Calculated properties

When RuCo$_{5}$ [P2/m, No. 10] (-0.5% axial strain in the [010] direction) is calculated with PBE, the volume is 11 Å³/atom.
We ran PBE+D3(BJ) on Re$_{3}$SnS$_{4}$Se$_{4}$ [Pmm2, No. 25] and found that its volume is 20 Å³/atom.
When tetragonal TlSe [I4/mcm] is calculated with r²SCAN, the volume is 29 Å³/atom. Experimentally, it has a volume of 28.02 Å³/atom (diffraction).
When CuAl3 [P4/mmm] is calculated with EAM (force field), the volume is 16 Å³/atom.
When ordered TiSi$_{0.5}$Ge$_{1.5}$ [C222$_{1}$, No. 20] is calculated with PBEsol, the volume is 15 Å³/atom.
When rhombohedral double perovskite Ba$_{2}$BiTaO$_{6}$ is calculated with PBE, the volume is 16 Å³/atom.
We ran PBE on Fe2PtPd2Ni3 [Pmm2] and found that its volume is 13 Å³/atom.
We ran SevenNet-0 (machine-learned potential) on GeTiO$_{4}$ [P2$_{1}$, No. 4] and found that its volume is 20 Å³/atom.
We ran r²SCAN on CuAlC$_{2}$O$_{6}$ [R$\bar{3}$, No. 148] ((0001) biaxial strain, ε = +0.75%) and found that its volume is 9 Å³/atom.
When gamma-TiCu (-0.75% axial strain in the [110] direction) is calculated with PET-OMat-S (machine-learned potential), the volume is 14 Å³/atom. When unstrained TiCu (P4/nmm) is measured, the volume is 14.22 Å³/atom (diffraction).
When ordered Ga$_{2}$S$_{1.5}$Te$_{1.5}$ [Immm, No. 71] (pressurized to 2 GPa) is calculated with PET-OMat-S (machine-learned potential), the volume is 22 Å³/atom.
When Sn$_{8}$C$_{7}$Ge [P3m1, No. 156] ((0001) biaxial strain, ε = -0.8%) is calculated with rev-vdW-DF2, the volume is 17 Å³/atom.
When ordered Sn$_{0.5}$Ge$_{0.5}$Te [Cm, No. 8] ((001) biaxial strain, ε = +1.5%) is calculated with PET-OMat-S (machine-learned potential), the volume is 31 Å³/atom.
We ran PBEsol on Ag9In2Ga [P2/m] and found that its volume is 17 Å³/atom.
We ran SevenNet-l3i5 (machine-learned potential) on Cu$_{2}$PN$_{2}$Br [P$\bar{6}$m2, No. 187] (remark: doubtful: it relaxed to a cell whose proportions differ from the given one's by over 8%) and found that its volume is 12 Å³/atom.
We ran PBEsol on Lu [P63/mmc] (at 6 GPa) and found that its volume is 25 Å³/atom. Experimentally, Lu (P63/mmc) at ambient pressure has a volume of 29.50 Å³/atom (diffraction).